Li2NiO8W2 (P-1), +2% (010) biaxial strain, out-of-plane dimension fixed by LDA+U → largest local spin magnetic moment μ_spin 1.743 Bohr magnetons [expt.: Li2NiO8W2 (P-1): ordered moment = 1.8 μB (for Ni, at 1.5 K, by neutron diffraction, on a powder)]
CoTe2 (P6_3/mmc) by r²SCAN (remark: doubtful: it includes the strain energy of another functional's geometry) → relative total energy (Pnnm phase taken as zero) 123.7 meV per atom
CuInPd2 (P-6m2), under 4 GPa pressure by LDA → volume 14.7 Å3/atom
Cd3SeTe2 (I-4m2) by SevenNet-0 (machine-learned potential) → K0 36 GPa
Ga3AlAs4 (P3m1), +2.4% uniaxial strain along [0001] by SevenNet-0+D3(BJ) (machine-learned potential) → strain energy Es 4.103 meV per atom, uniaxial tensile stress (negative in compression) 2.420 GPa
luzonite-type As4Ga3In by MACE-MPA-0 (machine-learned potential) → K0 56 GPa
GeNi2Pd2Si3 (Pm) by LDA (remark: doubtful: it includes the strain energy of another functional's geometry) → heat of formation -0.53 eV atom⁻¹
cubic perovskite O3SrTi, biaxially strained by +1.5% in the (001) plane by HSE → theoretical Eg 3.24 eV [expt.: unstrained O3SrTi (Pm-3m): band gap = 3.31 eV (powder, diffuse reflectance)]